Simulation summary

PET-MAD-S 1.6 (machine-learned potential) predicts that B3 ZrC has a volume of 16.4 A^3/atom. In the lab, ZrC (Fm-3m) shows a volume of 12.98 Å³/atom (298 K, diffraction).
DFT-PBEsol predicts that InAlO3 (space group Cm) has a volume of 11.1 A^3/atom.
SevenNet-l3i5 (machine-learned potential) gives ordered AlP0.75As0.25 (space group R3m) (uniaxial [1-100] strain of -1%) a volume of 21.3 A^3/atom.
PET-MAD-S 1.6 (machine-learned potential) predicts that RhCu (space group Cmmm) has a volume of 13.0 A^3/atom.
GFN1-xTB (tight binding) gives ordered Hf0.25Ti0.75O2 (space group C2/m) ((100) biaxial strain, ε = +3%) a volume of 10.0 A^3/atom.
PET-OMat-S (machine-learned potential) predicts that InNbO2Te2 (space group P21) has a volume of 23.0 A^3/atom.
vdW-DF-cx predicts that TiO2-II (space group Pbcn) (-1.5% biaxial strain in the (010) plane) has a volume of 10.1 A^3/atom. Experimentally, unstrained TiO2 (P42/mnm) has a volume of 10.38 Å³/atom (diffraction).
PET-OMat-S (machine-learned potential) predicts that TaCu (space group C2/m) has a volume of 15.4 A^3/atom.